Simulation summary

- calcium ferrite-type CaAl2O4, 4 GPa: DFT (r2SCAN) volume per atom 9.2 Å3/atom [measured: CaAl2O4 (P21/c) at ambient pressure: volume 12.76 Å³/atom (diffraction)]
- gold monosulfide (AuS) in #14: DFT (r2SCAN) K_0 53 GPa
- VMo2 intermetallic in #139: TPSS electronic density of states near the Fermi level (within about 0.2 eV) 0.520 states/eV per atom, mean Fermi speed 6.820 10⁵ m/s
- scheelite lutetium orthoniobate in #88, +0.8% isotropic strain within the (001) plane: SevenNet-l3i5 (machine-learned potential) strain-induced change in total energy 1.570 meV/atom, avg. in-plane stress (+ = tension) 2.549 GPa
- Hf8Ir4As3P in #8, in the unit cell of Hf8Ni4As3P: r2SCAN+rVV10 electronic density of states near the Fermi level (within about 0.4 eV) 0.522 states/eV per atom
- AuAs3O6 in #10: TM formation energy -0.69 eV atom⁻¹
- RuAl4Ni5 in P3m1: HISS calculated electronic band gap 0.00 eV
- Mg3Sn3Se2Te4 in #12: DFT (PBEsol) calculated density 5.612 g/cm³, average distance from each atom to its closest neighbor 2.900 Å, lattice constant a 18.48 Å, b-axis lattice constant 4.246 Å, lattice parameter c 8.511 Å, conventional unit cell angle β 103.5 degrees
- GaB4AsSb4 in #8: DFT (r2SCAN) calculated density 5.898 g/cm³, average distance from each atom to its closest neighbor 2.247 Å, lattice constant a 12.47 Å, b-axis lattice constant 3.760 Å, lattice parameter c 9.289 Å, conventional unit cell angle β 119.2 degrees
- Ba2CoB2O6 in #166, +1.2% isotropic strain within the (0001) plane: optB88-vdW electron spin polarization in an energy window around E_F -99.90 %, maximum atom-resolved spin moment 2.593 μ_B
- Cr2Cu5Ni intermetallic in #139, in the unit cell of Cr2Co5Ni: DFT (r2SCAN) average distance from each atom to its closest neighbor 2.468 Å, average distance from the Cu site to its 12 nearest neighbors 2.527 Å
- potassium tantalum oxide (KTaO3) in #148: DFT (PBEsol) K_0 80 GPa [measured: KTaO3 (cubic perovskite, Pm-3m): bulk modulus 235 GPa (adiabatic)]
- hafnium titanium nitride (HfTi4N5) in #139: DFT (PBEsol) electronic density of states near the Fermi level (within about 0.2 eV) 0.407 states/eV per atom, Hill shear modulus 188.1 GPa, Young's modulus E in the Hill approximation 463.6 GPa, elastic constant C11 530.8 GPa, elastic constant C12 221.5 GPa, elastic constant C13 126.6 GPa [measured: Ti0.8Hf0.2N (alloy, Fm-3m): Young's modulus 447 GPa (film, Berkovich nanoindentation)]
- MgNiZn10 in Imm2: DFT (r2SCAN) electronic density of states near the Fermi level (within about 0.4 eV) 0.202 states/eV per atom
- calcium cobalt platinum nitride (Ca2CoPtN) in #123: HSEsol calculated electronic band gap 0.00 eV
- TiSn3Se8, sheet, +1.5% uniaxial strain in its plane, at right angles to a shortest lattice vector, other dimensions held: MS0 valence band maximum below the vacuum level 6.01 eV